Simulation summary

compound & space group & system & theory & remark & result & expt. \\
\hline
Mn3Co5 & Im-3m & - & DFT (PBEsol) & doubtful & DOS within ~0.2 eV of E_F 1.059 states/eV per atom & - \\
AlSb & Pmmn & (100) biaxial strain, ε = +1.6% & r2SCAN meta-GGA & doubtful & atomic volume 24 A^3/atom & unstrained AlSb (F-43m): volume 28.86 Å³/atom (diffraction) \\
trigonal PtBi2 & P31m & - & DFT (PBE) & - & formation energy per atom -0.2 eV/atom & - \\
Ba2Ti2Se3Te3 & P-6m2 & at 2 GPa & DFT (PBE) & - & atomic volume 28 A^3/atom & - \\
Pb4AlV3O13 & R3m & - & PBE+U & - & maximum local spin moment 0.000 μ_B & - \\
YRh3C & Pm-3m & - & HSE06 hybrid DFT & - & calculated E_gap 0.0 eV & - \\
RbAuSe & Cmcm & +0.8% biaxial strain in the (100) plane & DFT (PBEsol) & - & hole effective mass (harmonic mean over directions) 0.750 m0; E_strain 0.439 meV per atom; ⟨σ_∥⟩ (tension positive) 0.297 GPa & - \\
Ti6InPb & P-6m2 & (11-20) biaxial strain, ε = -2% & DFT-LDA & - & atomic volume 17 A^3/atom & - \\